Computed values

Compound	Symmetry	System	lab value	Method	Remark	Result
BaSi2	P4332	Nb substituting for Si, 1 in 16	-	PBEsol	-	calculated electronic gap between occupied and empty levels 0.058 eV
tetragonal LiCuIn2S4	I-4, tetragonal	-	-	HSE06	-	calculated largest energy gap near the Fermi level 1.998 eV; calculated electronic gap between occupied and empty levels 1.998 eV
ScOCl	Pmmn	sheet, 3 layers	-	SG4	doubtful	orientationally averaged effective hole mass (harmonic average) 0.766 m_e
monoclinic Mg3ZnIn	C2/m, monoclinic	-	-	PBEsol	-	average DOS within approximately ±0.4 eV of the Fermi level 0.387 states/eV per atom
hexagonal Fe3As	P63/mmc, hexagonal	(10-10) face, 4.3 Å film	-	HSE06	doubtful: it includes the strain energy of another functional's geometry	specific surface energy 0.8 J/m2
cubic lithia (Li2O)	Fm-3m, cubic	(311) face, 5.5 Å film	-	HSE06	-	specific surface energy 1.5 J/m2
tetragonal Ba3LaO4	I4/mmm, tetragonal	(100) face, 13.4 Å film	-	r²SCAN+D4	-	specific surface energy 0.5 J/m2
monoclinic AlPSe3	C2/m, monoclinic	-	-	MN12-SX	-	calculated largest energy gap near the Fermi level 1.751 eV; calculated electronic gap between occupied and empty levels 1.751 eV
vacancy-ordered double perovskite rubidium hexachlorozirconate	-	-	volume = 29.29 Å³/atom (diffraction)	r2SCAN	-	volume per atom 29 A^3/atom
Ba3V4O13	C2/c	-	-	r2SCAN	-	ΔHf -3.0 eV per atom
monoclinic Rh3IrGe4	Pm, monoclinic	neutral C in an interstitial position (C_i), 32-atom cell, from the pure elements	-	vdW-DF-cx	doubtful: it includes the strain energy of another functional's geometry	defect formation energy 2.0 eV
monoclinic Ag2CdGeSe2Te2	C2, monoclinic	Pb substituting for Ag (PbAg), 1 in 8	-	HSE06	-	calculated largest energy gap near the Fermi level 0.729 eV; calculated electronic gap between occupied and empty levels 0.000 eV
trigonal Pb2GeBr6	P-31m, trigonal	isolated sheet, 2 layers	-	rVV10	-	cleavage energy Ecl 0.2 J/m2
tetragonal RhCo2Ni	P4mm, tetragonal	(110) face, 3.6 Å film	-	r2SCAN	-	nearest-neighbor distance averaged over all atoms 2.391 Å; extent of the slab's atomic coordinates along the surface normal 1.852 Å; shortest interatomic contact 2.342 Å
cubic Mn2CoSn	F-43m, cubic	-	-	optPBE-vdW	doubtful	average DOS within approximately ±0.2 eV of the Fermi level 1.014 states/eV per atom; Fermi velocity averaged over the Fermi surface 1.106 10⁵ m/s; spin polarization near the Fermi level 89.53 %; highest spin moment of any atom 2.917 Bohr magnetons
Fe8Pt3Ni	Pmmm	neutral Pt vacancy (next to 10 Fe and 2 Ni), 48-atom cell	-	r²SCAN+rVV10	-	average DOS within approximately ±0.4 eV of the Fermi level 0.671 states/eV per atom; spin polarization near the Fermi level -64.25 %; cell spin magnetic moment 103.1 Bohr magnetons; highest spin moment of any atom 3.177 Bohr magnetons
Ru2AlP	Cmcm	(100) surface, 6.1 Å film	-	PET-MAD-S 1.6 (machine-learned potential)	-	specific surface energy 2.2 J/m2
tetragonal InAl4P2As3	I-4m2, tetragonal	Cd substituting for In (CdIn), 1 in 5	-	r2SCAN	doubtful: the moment doesn't fit the electron count, so bands are partly filled on this k-mesh	cell spin magnetic moment 0.628 Bohr magnetons; highest spin moment of any atom 0.045 Bohr magnetons
monoclinic TaNb4Ge3	C2/c, monoclinic	neutral Nb on the Ta site (NbTa), 32-atom cell	-	r2SCAN	-	average DOS within approximately ±0.4 eV of the Fermi level 0.514 states/eV per atom
tetragonal Y4Ni3Bi8	P-4m2, tetragonal	neutral Ni self-interstitial (Ni_i), 30-atom cell, from the pure elements	-	PET-OMat-S (machine-learned potential)	-	defect formation energy 0.0 eV
tetragonal Fe3CoNi	P4mm, tetragonal	(110) face, 3.5 Å film	-	PBEsol	-	E_vac − EF 4.7 eV
monoclinic LuSbI6	C2, monoclinic	Se substituting for I (SeI) (site 3 of 3), 1 in 24	-	r²SCAN+D3(BJ)-ATM	-	cell spin magnetic moment 1 Bohr magnetons; highest spin moment of any atom 0.515 Bohr magnetons
monoclinic Ti6O	C2/m, monoclinic	B substituting for O (BO), 1 in 4	-	BLYP	-	average DOS within approximately ±0.4 eV of the Fermi level 1.002 states/eV per atom
trigonal BaLa2Se3	P-3m1, trigonal	S substituting for Se (SSe) (next to 3 Ba and 3 La), 1 in 12	-	r²SCAN+SOC	doubtful: it includes the strain energy of another functional's geometry	substitutional energy -0.2 eV
rhombohedral Sc8C3Se4O	R-3m, rhombohedral	neutral Sc vacancy (VSc) (next to 3 C), 32-atom cell, from the pure elements	-	r2SCAN	-	defect formation energy 4.9 eV
Zr2NiCu	P21/m	(010) surface, 4.1 Å film	-	mBEEF	-	E_vac − EF 3.9 eV
tetragonal Pd3Se	I-4, tetragonal	-	-	r2SCAN	-	ΔHf -0.2 eV per atom
ScIrCoSn	F-43m	-	-	PBEsol	-	ΔHf -0.6 eV per atom
rhombohedral Sc3Rh4Zn	R-3m, rhombohedral	-	-	HSE06	-	average DOS within approximately ±0.2 eV of the Fermi level 0.216 states/eV per atom
BaCaSn	Pnma	(001) surface, 4.8 Å film	-	HSE06	-	electron affinity χ 1.6 eV
trigonal Ti6Ta2Mo	P-3, trigonal	(11-20) face, 11.8 Å film	-	HSE06	-	E_vac − EF 3.4 eV
orthorhombic WTiMo2Se8	Pmm2, orthorhombic	-	-	OFR2	-	average DOS within approximately ±0.4 eV of the Fermi level 0.355 states/eV per atom